With r2SCAN+D4, we obtain for As3CdCsO6 in R3, no. 146 a calculated widest gap near the Fermi level of 3.083 eV and a calculated gap between filled and empty levels of 3.083 eV.
Calculations on Pb at the Ba position (Pb_Ba) (6-fold site) in Ba3MoO6 in C2/m, no. 12 (1/12 substitution) with WC yield a calculated widest gap near the Fermi level of 1.398 eV and a calculated gap between filled and empty levels of 1.398 eV.
Calculations on MoO11Ta2W in R3m, no. 160 with DSH yield a calculated widest gap near the Fermi level of 5.548 eV and a calculated gap between filled and empty levels of 5.548 eV.
With TASK, we obtain for PtS4Sn in P-3m1, no. 164 a calculated widest gap near the Fermi level of 0.968 eV and a calculated gap between filled and empty levels of 0.968 eV.
With TPSSh, we obtain for Ge substituting for O (site 3 of 3) in BaNb2O6 in Pbam (4.17% Ge) a calculated widest gap near the Fermi level of 2.036 eV and a calculated gap between filled and empty levels of 1.173 eV. When undoped BaNb2O6 (C2221) is measured, the band gap is 3.84 eV (powder, diffuse reflectance).
Calculations on P at the S position (P_S) (site 3 of 8) in ordered Mg0.25Hg0.125Zn0.625S in P3m1, no. 156 (1/24 substitution) with r2SCAN+D3(BJ) yield a calculated widest gap near the Fermi level of 1.518 eV and a calculated gap between filled and empty levels of 0.000 eV.
With r2SCAN meta-GGA, we obtain for As substituting for O (site 2 of 3) in Ca3TeO6 in P21/c (1 in 24) a calculated widest gap near the Fermi level of 1.832 eV and a calculated gap between filled and empty levels of 0.877 eV.
With PBE0-1/3, we obtain for Ce substituting for La in monoclinic LaTaO4 in P21/c (1 in 4) (remark: doubtful) a calculated widest gap near the Fermi level of 4.226 eV.